Computed values

Calculations on a (01$\bar{1}$2)-oriented surface of Ga$_{2}$Ni$_{2}$Si (P$\bar{3}$m1, no. 164) with RPBE yield a RPBE molecular adsorption energy of CO of -0.97 eV.

With r2SCAN+rVV10, we obtain for α-tin monosulfide (Pnma, no. 62) an E$_{form}$ of -0.52 eV per atom. As measured, it has a formation enthalpy of -100 kJ/mol (298 K).

Calculations on PdYTe (F$\bar{4}$3m, no. 216) with r2SCAN+rVV10 yield a total magnetic moment per atom of 0.00 μ_B/atom.

Calculations on a (012)-oriented surface of Rh$_{5}$Ba$_{2}$B$_{4}$ (Fddd, no. 70) with r2SCAN yield a surface energy γ of 1.18 J/m².

With r2SCAN+rVV10, we obtain for a (001)-oriented surface of Bi$_{2}$Ba$_{4}$O (I4/mmm, no. 139) a semilocal ionisation potential IP = E$_{vac}$ − E$_{V}$ of 3.57 eV and an electron affinity (semilocal DFT) of 2.72 eV.

With HSE06, we obtain for U$_{2}$HgO$_{7}$ (R$\bar{3}$m, no. 166) a calculated smallest direct band-gap energy E$_{g}$,dir of 3.37 eV.

With r2SCAN, we obtain for a (2$\bar{1}$$\bar{1}$2)-oriented surface of MgF$_{2}$ (magnesium fluoride) (P$\bar{3}$1m, no. 162) a surface energy γ of 0.79 J/m².

With r2SCAN, we obtain for Li2CaMgF6 (I41/acd) a total magnetic moment per atom of 0.00 μ_B/atom.

With VASP (RPBE), we obtain for the Pt$_{3}$Ge/Ir/Rh(111) slab strained by −2% and held at 150 °C an energy change of the most favourable swap with the second atomic layer of 0.54 eV, a ΔE for CO adsorption of -0.987 eV and a ν(M–CO) of atop CO of 502 cm⁻¹.

Calculations on ZnSnF$_{6}$ (zinc hexafluorostannate) (R$\bar{3}$, no. 148) with r2SCAN yield an atomic volume of 13.3 Å³ per atom. In experiments on it, the volume is 13.55 Å³/atom (diffraction).

With r2SCAN+rVV10, we obtain for Ir$_{3}$SrB (Pm$\bar{3}$m, no. 221) an E$_{form}$ of -0.13 eV per atom.

Calculations on SnO doped to 10^18.85 cm⁻³ with sodium, grown at 450 °C in 10^−2.5 bar of hydrogen with the anion chemical potential a fraction 1 of the way from the anion-poor to the anion-rich limit, and subsequently annealed at 275 °C with our DFT code (r2SCAN) (remark: hydrogen from H2 or its compound with the anion, whichever gives it the lower chemical potential; in holes, at the solubility limit) yield a doping limit in cm⁻³ (log10) of 19.68.